DFT results

C10H8I2N2Pt in C2/c, at 0.5 GPa / r2SCAN+D3(BJ)-ATM / atomic volume: 12.5 A^3/atom; vs observed: C10H8I2N2Pt (C2/c) at ambient pressure: volume = 13.24 Å³/atom (295 K, diffraction)